DFT results

compound, symmetry, system, functional, remark, electron affinity [eV], experiment
rhombohedral PdHfO3, R-3, "(11-20) face, d_slab = 11.0 Å", DFT (PBEsol), "doubtful: the cells may differ in a second way, such as a distortion that only some of them made, so their differences needn't come from the stated change", 5.44, -
ε-indium(II) selenide, -, "free-standing 2D crystal, thickness 1 layer", HSE06@PBE, -, 4.07, "InSe (layered, R3m): electron affinity 4.45 eV (few layers)"
tetragonal NaLiGa2Te4, I-4, "(100) face, d_slab = 10.1 Å", HSE06@PBE, -, 3.39, -
monoclinic zinc tungsten oxide, -, "(001) face, d_slab = 7.5 Å", HSE06@PBE, -, 4.18, -
CuPt-ordered GaAlAs2, R3m, "(11-20) face, d_slab = 4.0 Å", DFT (PBE), -, 3.55, -
rhombohedral GaAl4As3Sb2, R3m, "(11-20) face, d_slab = 8.3 Å", DFT (PBEsol), -, 4.27, -
wurtzite zinc telluride, -, "(10-10) face, d_slab = 3.7 Å", DFT (PBEsol), -, 3.15, "ZnTe (cubic, F-43m): electron affinity 3.53 eV (298 K)"
MgZnTe2, P3m1, "(11-20) surface, 4.4 Å film", WC, -, 2.84, -
monoclinic InGaSeTe, Cm, "free-standing 2D crystal, 2-layer", HSE06@PBE, doubtful, 4.05, -
rhombohedral WSSe, R3m, "free-standing 2D crystal, thickness 1 layer", DFT (r2SCAN), doubtful, 4.04, -
tetragonal rutile tin(IV) oxide, -, "(001) face, d_slab = 8.0 Å", DFT (PBEsol), -, 5.87, SnO2 (P42/mnm): electron affinity 4.8 eV
half-Heusler TiPtGe, -, "(110) face, d_slab = 10.5 Å", hybrid DFT (HSE06), -, 4.08, -